DFT results

PBEsol run on tetragonal Hf3ZrO8 (space group P-4m2), -3% biaxial strain in the (110) plane, other dimensions held (remark: without LO-TO splitting) finished: highest phonon wavenumber at q = 0 (without LO–TO splitting) = 720 cm-1
HSEsol run on tetragonal Ca2MgAg4In3 (space group P-4m2) (remark: without LO-TO splitting) finished: highest phonon wavenumber at q = 0 (without LO–TO splitting) = 228 cm-1
PBEsol run on tetragonal Cd2GeO4 (space group I-42d) (remark: without LO-TO splitting) finished: highest phonon wavenumber at q = 0 (without LO–TO splitting) = 721 cm-1
SevenNet-0 (machine-learned potential) run on orthorhombic K2TlAs (space group Amm2) (remark: without LO-TO splitting) finished: highest phonon wavenumber at q = 0 (without LO–TO splitting) = 129 cm-1
rigid-ion Morse (force field) run on pyrochlore-type Sc2Si2O7 (remark: without LO-TO splitting) finished: highest phonon wavenumber at q = 0 (without LO–TO splitting) = 935 cm-1
MEAM (force field) run on tetragonal MnFeNi6 (space group P4/mmm) (remark: without LO-TO splitting) finished: highest phonon wavenumber at q = 0 (without LO–TO splitting) = 309 cm-1
PBEsol run on rhombohedral Gd2Rh3Al (space group R-3m) (remark: without LO-TO splitting) finished: highest phonon wavenumber at q = 0 (without LO–TO splitting) = 379 cm-1
PBEsol run on NiAs-type TiSb (space group P6_3/mmc) (remark: without LO-TO splitting) finished: highest phonon wavenumber at q = 0 (without LO–TO splitting) = 247 cm-1
PBEsol run on CaIrO3-type Ga2O3 (space group Cmcm) (remark: without LO-TO splitting) finished: highest phonon wavenumber at q = 0 (without LO–TO splitting) = 630 cm-1; vs observed: Ga2O3 (monoclinic beta, C2/m): highest zone-centre phonon 766.7 cm⁻¹ (single crystal, 300 K, Raman scattering)
r2SCAN run on rhombohedral HgCdS2 (space group R3m), on the lattice of HgZnS2 (remark: without LO-TO splitting) finished: highest phonon wavenumber at q = 0 (without LO–TO splitting) = 355 cm-1
PET-OMat-S (machine-learned potential) run on orthorhombic SnZnSSe (space group Pmmn) (remark: without LO-TO splitting) finished: highest phonon wavenumber at q = 0 (without LO–TO splitting) = 233 cm-1
PET-OMat-S (machine-learned potential) run on orthorhombic Fe2Co3Ga (space group Cmmm) (remark: without LO-TO splitting) finished: highest phonon wavenumber at q = 0 (without LO–TO splitting) = 278 cm-1